| Compound | Symmetry | Case | Theory | Remark | Result | measured |
|---|---|---|---|---|---|---|
| HfSiO4 (hafnium silicate) | F-43m | (001) in-plane biaxial strain of -1.5% | PBEsol | - | atomic volume 22.7 A^3/atom | unstrained HfSiO4 (I41/amd): volume = 10.73 Å³/atom (diffraction) |
| ordered CoGe0.5Si0.5 | P2_1 | -0.75% strain applied along the [100] axis | PBEsol | - | atomic volume 11.2 A^3/atom | - |
| NbV3C2N2 | Pmm2 | - | PET-MAD-S 1.6 (machine-learned potential) | - | atomic volume 9.5 A^3/atom | - |
| matlockite-type neodymium oxychloride | - | +1% strain applied along the [100] axis | PBEsol | - | mean density of states in a window of roughly ±0.2 eV centred on EF 1.915 states/eV per atom; degree of spin polarisation around EF 100 %; largest atomic spin magnetic moment 2.857 μ_B; energy difference ΔE with respect to the unstrained lattice 0.609 meV atom⁻¹; uniaxial stress σ (positive in tension) 1.166 GPa | - |
| Rb2PbO3 | Cmcm | - | PBEsol | - | longest Pb bond length in the first coordination shell 2.192 Å | - |
| In2Ga2AsSb3 | R3m | - | MACE-MPA-0 (machine-learned potential) | - | atomic volume 31.3 A^3/atom | - |
| Sr2TiSnO6 | P4/mmm | under 9 GPa pressure | PET-OMAD-S (machine-learned potential) | - | lowest zone-center optical phonon frequency (negative if imaginary) -133.8 cm⁻¹ | - |
| CdSnO2 | P4mm | - | PBE+D3(BJ) | doubtful | atomic volume 16.7 A^3/atom | - |
| ZrSnS4 | - | 2D form, uniaxially strained in-plane by +2.4%, normal to a shortest lattice vector, remaining dimensions unchanged | HSE06@PBE | - | ionization potential 7.20 eV | - |
| hexagonal Co2Ge | P63/mmc | - | MACE-MPA-0 (machine-learned potential) | - | enthalpy of formation -0.10 eV per atom | - |
| CSi2O6 | C2 | - | LAK | - | hole conductivity effective mass (directional harmonic mean) 2.748 m_0 | - |
| ZrW5N6 | P-31m | +1% uniaxial deformation along [1-100], cell otherwise fixed | PBE | - | mean density of states in a window of roughly ±0.4 eV centred on EF 0.438 states/eV per atom; energy difference ΔE with respect to the unstrained lattice 1.721 meV atom⁻¹; uniaxial stress σ (positive in tension) 5.242 GPa | - |